First-principles data

Sr2Ag3Au [#8] by r2SCAN → theoretical E_gap 0.00 eV
BaLaCuO3 [#63] by HSE06 → theoretical E_gap 3.78 eV
KRhH2Cl8 [#2] by HSE06 → theoretical E_gap 0.75 eV
Cs2Au2Hg [C2/c] by HSE06 → theoretical E_gap 0.12 eV
GaSbO4 [Cmmm] by HSE06 → theoretical E_gap 3.05 eV
Ba2AlS4 [#2] by HSE06 → theoretical E_gap 2.89 eV
Ba3Al2P4 [C2/c] by r²SCAN+rVV10 → theoretical E_gap 1.38 eV
Na2CeMgTe4 [#10] by HSE06 → theoretical E_gap 1.27 eV
LiAcVN3 [Cmcm] by HSE06 → theoretical E_gap 1.43 eV
brownmillerite Sr2Mn2O5 [#46] by HSE06 → theoretical E_gap 2.05 eV
CaBiTeO6 [#163] by HSE06 → theoretical E_gap 0.40 eV
AsOF [#4] by HSE06 → theoretical E_gap 5.43 eV
C2H4Li2N2O6S [#14] by HSE06 → theoretical E_gap 4.91 eV
CuAgZnGa [F-43m] by r2SCAN → theoretical E_gap 0.00 eV
InPuSn2Br8 [#10] by HSE06 → theoretical E_gap 2.05 eV
TiCuAu [#107] by r2SCAN → theoretical E_gap 0.00 eV
C14H18O12S2Zn [P-1] by HSE06 → theoretical E_gap 3.70 eV
Ta4CoNi [#124] by r2SCAN → theoretical E_gap 0.00 eV
Bi2AsSe [#13] by HSE06 → theoretical E_gap 0.00 eV
Li2TcBr6 [R-3] by HSE06 → theoretical E_gap 2.73 eV
ordered Mn2FeSn0.5Si0.5 [#115] by r2SCAN → theoretical E_gap 0.00 eV
Bi2MgSnO6 [#146] by HSE06 → theoretical E_gap 4.25 eV
Rb2RhCl4F2 [#12] by HSE06 → theoretical E_gap 1.78 eV
AgAlSe2 [#166] by HSE06 → theoretical E_gap 1.78 eV; vs lab value: AgAlSe2 (I-42d): band gap = 2.7 eV (powder, diffuse reflectance)
Rb2SrI3Br [Immm] by HSE06 → theoretical E_gap 4.58 eV
K2ThF6 [#71] by HSE06 → theoretical E_gap 9.01 eV
Tl3Ho3US8 [#166] by r²SCAN+rVV10 (remark: 4f levels left out) → theoretical E_gap 0.86 eV
NbCoIr2 [#63] by r2SCAN → theoretical E_gap 0.00 eV
BiMoO4F [#12] by GW (G0W0 from r²SCAN) → theoretical E_gap 5.54 eV
CsLaCl4 [#62] by r²SCAN+rVV10 → theoretical E_gap 4.19 eV
Tl2Ba(SeO3)2 [#166] by HSE06 → theoretical E_gap 4.65 eV
Tb4OsCl4 [#15] by HSE06 (remark: 4f levels left out) → theoretical E_gap 1.21 eV